| Crystal | Space group | Case | Theory | Remark | Result | experimental value |
|---|---|---|---|---|---|---|
| monoclinic GaAlP2 | Cm | (010)-plane biaxial strain: +2% | MACE-MPA-0 (machine-learned potential) | - | energy relative to the unstrained cell 8.832 meV/atom; mean in-plane stress, positive in tension 3.382 GPa | - |
| tetragonal GaBP2 | P-4m2 | - | PBEsol | without LO-TO splitting | highest zone-center phonon frequency 674 cm⁻¹ | - |
| tetragonal EuCo10Si2 | P4/nmm | - | PBE+U | - | volume 12.3 Å³ per atom | - |
| hexagonal TaMo3S8 | P-6m2 | - | GFN1-xTB (tight binding) | - | elastic constant C33 86.78 GPa; elastic constant C44 6.46 GPa | - |
| rhombohedral InGa3AlP5 | R3m | - | PBEsol | doubtful | mean electron effective mass 0.12 electron masses | - |
| TiSnS4 | - | free-standing 2D crystal, under an in-plane biaxial strain of +1.5% | MACE-MPA-0 (machine-learned potential) | - | energy relative to the unstrained cell 4.162 meV/atom; mean in-plane stress, positive in tension 1.147 N/m | - |
| orthorhombic MnB12C2 | Imma | - | PBE | - | net magnetic moment 0.00 μB per atom | - |
| HfMn6Sn6 | P6/mmm | -0.75% biaxial strain in the (0001) plane | PBE | - | lattice constant a 5.353 Å; lattice constant c 8.989 Å; density 9.084 g/cm³; mean distance to the nearest neighbour 2.727 Å; shortest distance from Mn to its first shell of neighbours 2.677 Å; longest distance from Mn to its first shell of neighbours 2.773 Å | unstrained HfMn6Sn6 (P6/mmm): a = 5.449, c = 8.977 Å (300 K, neutron powder diffraction) |